Calculated properties

- ordered Sn0.5Si0.5Se2 (F-43m): MACE-MPA-0 (machine-learned potential) E_f 0.15 eV atom⁻¹
- YScNb2O8 (P1), -0.5% uniaxial strain along [010]: GW (G0W0 from PBEsol) calculated bandgap energy 4.26 eV
- ordered Mg0.5Zn0.5O (Cm), (010) in-plane biaxial strain of +1%, no out-of-plane cell relaxation: DFT-PBEsol energy difference ΔE with respect to the unstrained lattice 1.839 meV atom⁻¹, ⟨σ∥⟩ (tension positive) 2.754 GPa
- Zn2As2O7 (C2/m), +1% strain applied along the [010] axis: CHGNet 0.3.0 (machine-learned potential) volume per atom 12.5 A^3/atom [observed: unstrained Zn2As2O7 (C2/c): volume 12.13 Å³/atom (240 K, diffraction)]
- B1 NaI, (111) in-plane biaxial strain of +1%, no out-of-plane cell relaxation: DFT-PBE mh* (harmonic average over directions) 0.859 mₑ, energy difference ΔE with respect to the unstrained lattice 0.746 meV atom⁻¹, ⟨σ∥⟩ (tension positive) 0.330 GPa
- Ca5CdO6 (Cm), +1.5% [100] uniaxial strain, lateral dimensions fixed: DFT-PBEsol average electron effective mass 0.41 mₑ
- ordered W0.75Mo0.25O3 (P4/mmm): DFT-PBE (remark: doubtful: the gap is so narrow that the bands may be inverted) mh* (harmonic average over directions) 1.693 mₑ
- Cd2SiMoO7 (Cm), -3% strain applied along the [010] axis: GW (G0W0 from PBE) calculated bandgap energy 4.27 eV